Calculated properties

We ran r2SCAN meta-GGA on Y4Co2Sn5 (space group C2/m) (-0.5% biaxial strain in the (010) plane) and found that its volume is 23 Å³/atom.
When Fe3Ni (space group Immm) (on the lattice of Fe3Pt) is calculated with GGA-PBEsol, the density of states within about 0.2 eV of the Fermi level is 1.043 states/eV per atom, the mean Fermi velocity is 2.507 10⁵ m/s, the spin polarisation near the Fermi level is -68.04 %, the largest spin moment on one atom is 2.691 μB, the magnetocrystalline anisotropy (positive for an easy axis) is -0.032 meV/atom and the magnetocrystalline anisotropy per volume (positive for an easy axis) is -0.410 MJ/m³.
When In2SnGeTe4 (space group P1) is calculated with TM (remark: doubtful: it includes the strain energy of another functional's geometry), the energy relative to the P2/m order is -2.267 meV/atom.
When P4SO6 (space group P21/c) (at 1 GPa) is calculated with PET-OMat-S+D3(BJ) (machine-learned potential) (remark: without LO-TO splitting), the highest zone-center phonon is 916 cm-1.
When Pt4Cd3Al (space group I4/mmm) is calculated with optB86b-vdW, the volume is 17 Å³/atom.
When Ca2SnO4 (space group Pbam) (+1.5% biaxial strain in the (001) plane) is calculated with GGA-PBEsol, the energy relative to the unstrained cell is 4.322 meV/atom and the mean in-plane stress, positive in tension is 3.695 GPa.
When C4H6I2N2Zn (space group Cmcm) (at 8 GPa) is calculated with HSE06+D3(BJ), the electron effective mass is 1.03 m_e.
We ran GGA-PBEsol on BiSeO (space group I4/mmm) and found that its formation energy is -0.8 eV/atom.
When LiNbRuSi (space group F-43m) is calculated with GAM, the theoretical smallest direct gap is 1.390 eV.
We ran GGA-PBEsol on Eu3Bi2 (space group R-3c) and found that its formation energy is -0.7 eV/atom.
We ran r2SCAN-L on MnNiSeS (space group Pmm2) (+2% uniaxial strain along [010]) and found that its density of states within about 0.2 eV of the Fermi level is 0.576 states/eV per atom and its mean Fermi velocity is 2.916 10⁵ m/s.
When Hg4SSe3 (space group P3m1) is calculated with GGA-PBEsol, the bulk modulus is 53 GPa.
When YTeF (space group P63/mmc) (+3.6% uniaxial strain along [11-20]) is calculated with SevenNet-0 (machine-learned potential), the volume is 25 Å³/atom.
When Xe (space group Fm-3m) (at 4 GPa) is calculated with DFT-LDA, the electron effective mass is 0.29 m_e.
When Co4Cu5Ni (space group P2/m) (+0.8% uniaxial strain along [100]) is calculated with PET-OMat-S (machine-learned potential), the energy relative to the unstrained cell is 0.389 meV/atom and the uniaxial stress, positive in tension is 1.340 GPa.
We ran DFT-LDA on rhombohedral S (space group R-3) (at 1.5 GPa) and found that its volume is 19 Å³/atom. Experimentally, S (R-3) at ambient pressure has a volume of 24.10 Å³/atom (diffraction).
When C6H14O5 (space group C2) is calculated with r2SCAN+D3(BJ), the lowest optical phonon at the zone centre (negative if imaginary) is 77.32 cm⁻¹.
We ran GGA-PBEsol on BeMnTe2 (space group I-42d) (remark: not the ground state) and found that its theoretical band gap is 0.0 eV.
When Ta4Rh (space group I4/m) (+3% biaxial strain in the (001) plane) is calculated with WC, the theoretical band gap is 0.0 eV.
We ran GGA-PBEsol on ZrNbSi2Bi2 (space group P4mm) (-2.4% uniaxial strain along [001]) (remark: doubtful) and found that its density of states within about 0.2 eV of the Fermi level is 0.323 states/eV per atom.
When NbV5 (space group Cmmm) (-1.5% biaxial strain in the (001) plane) is calculated with PET-OMAD-S (machine-learned potential), the energy relative to the unstrained cell is 3.990 meV/atom and the mean in-plane stress, positive in tension is -3.194 GPa.
We ran PET-MAD-S 1.6 (machine-learned potential) on MgZn2WN4 (space group I-42m) and found that its bulk modulus is 143 GPa.
We ran HSEsol on Ir7In (space group Fm-3m) and found that its theoretical band gap is 0.0 eV.
When Ba2ZnAg3Sn4 (space group P-4m2) is calculated with GGA-PBEsol, the volume is 25 Å³/atom.
When C4N5S3 (space group P-1) is calculated with r2SCAN+D3(BJ), the lattice constant a is 4.154 Å, the lattice constant b is 8.401 Å, the lattice constant c is 9.914 Å, the density is 2.193 g/cm³ and the mean distance to the nearest neighbour is 1.427 Å. Measurements on it find a = 4.446, b = 8.407, c = 9.671 Å (single crystal, 293 K, single-crystal X-ray diffraction, on the paper's own axes).
We ran SevenNet-0 (machine-learned potential) on Al2B6N5P3 (space group P3m1) (+2% uniaxial strain along [1-100]) and found that its volume is 9 Å³/atom.
When Ag8Ga (space group I4/mmm) is calculated with PET-OMat-S (machine-learned potential), the shear modulus (Hill average) is 19.73 GPa, the Young's modulus (Hill average) is 54.92 GPa, the elastic constant C11 is 123.8 GPa, the elastic constant C12 is 53.51 GPa, the elastic constant C13 is 76.21 GPa and the elastic constant C33 is 100.3 GPa.
When GaNbO4 (space group C2/m) is calculated with HSE06+BSE, the binding energy of the lowest direct exciton is 1.018 eV, the energy of the lowest bright exciton is 4.674 eV and the refractive index at 589 nm with excitons is 2.155.
When NiAuSn (space group F-43m) is calculated with PBEsol+DMFT, the largest lasting moment of a d shell in the paramagnet is 0.302 μB, the largest instantaneous moment of a d shell is 1.008 μB and the mass enhancement of the quasiparticles is 1.936.
When CaInAlSe4 (space group I-4) (-1% biaxial strain in the (100) plane) is calculated with r2SCAN meta-GGA, the electron effective mass is 0.32 m_e.
When BiSb3S3 (space group R-3m) (+2% biaxial strain in the (0001) plane) is calculated with HSE06+D3(BJ), the theoretical band gap is 0.0 eV.
We ran PET-MAD-S 1.6 (machine-learned potential) on In4Ga2Sb3As3 (space group P-4m2) (remark: without LO-TO splitting) and found that its highest zone-center phonon is 242 cm-1.